First-principles data

K3SmBr6 in R3 / r2SCAN+rVV10 / bulk modulus B_0: 16 GPa
NbIn31Sb32 in P-43m / r2SCAN+rVV10 / bulk modulus B_0: 47 GPa
Ba16NiGe16Si15 in R3 / DFT-r2SCAN / bulk modulus B_0: 52 GPa
KMn2N2 in I4/mmm / DFT-r2SCAN / bulk modulus B_0: 45 GPa
ZnIn2GeN4 in Pmn2_1 / DFT-r2SCAN / bulk modulus B_0: 157 GPa
VFe6Ge in P4/mmm / DFT-r2SCAN / bulk modulus B_0: 137 GPa
Bi5Ga2O12 in C2/m / DFT-r2SCAN / bulk modulus B_0: 129 GPa
galena (PbS) in Fm-3m / DFT-r2SCAN / bulk modulus B_0: 58 GPa; vs measured: bulk modulus 52.9 GPa
Ag8Al3 in C2/m / DFT-r2SCAN / bulk modulus B_0: 109 GPa
CaPd2Al3 in P6/mmm / DFT-r2SCAN / bulk modulus B_0: 103 GPa
WZn7Ge8As12P4 in P1 / DFT-r2SCAN / bulk modulus B_0: 73 GPa
ScNiAl in P-62m / DFT-r2SCAN / bulk modulus B_0: 117 GPa
Cs2K5Au3 in Cmc2_1 / r2SCAN+rVV10 / bulk modulus B_0: 9 GPa
LaPd2In in P6_3/mmc / DFT-r2SCAN / bulk modulus B_0: 88 GPa
Dy5Bi4Te in I4/m / DFT-r2SCAN / bulk modulus B_0: 62 GPa
CLYC (cesium lithium yttrium chloride) / DFT-r2SCAN / bulk modulus B_0: 23 GPa
AcIr2In2 in I4/mmm / r2SCAN+rVV10 / bulk modulus B_0: 120 GPa
Ta3C in R-3m / DFT-r2SCAN / bulk modulus B_0: 243 GPa
TiNb5C5 in Cm / DFT-PBEsol / bulk modulus B_0: 255 GPa
NaCu7Sb8F48 in Fm-3m / DFT-r2SCAN / bulk modulus B_0: 54 GPa
orthorhombic perovskite calcium hafnium sulfide / DFT-r2SCAN / bulk modulus B_0: 78 GPa
LiLa2Se3 in P-3m1 / r2SCAN+rVV10 / bulk modulus B_0: 49 GPa
CuMg2GaS4 in Pmn21 / DFT-r2SCAN / bulk modulus B_0: 69 GPa
WRu5 in P-62m / DFT-r2SCAN / bulk modulus B_0: 336 GPa
perovskite samarium chromite / DFT-r2SCAN / bulk modulus B_0: 202 GPa
FeCo5Ga2 in I4/mmm / DFT-r2SCAN / bulk modulus B_0: 180 GPa
LaAuS2 in Pbcm / DFT-r2SCAN / bulk modulus B_0: 53 GPa
Nb3Cr3N in Fd-3m / DFT-PBEsol / bulk modulus B_0: 262 GPa
Li3GaSiO5 in Pna2_1 / DFT-r2SCAN / bulk modulus B_0: 89 GPa
CuCdAlS3 in C222_1 / r2SCAN+rVV10 / bulk modulus B_0: 79 GPa
I-copper(I) tetrathiomolybdate in I-42m / r2SCAN+D4 / bulk modulus B_0: 31 GPa
Pb2BrClF2 in P4/nmm / r2SCAN+rVV10 / bulk modulus B_0: 52 GPa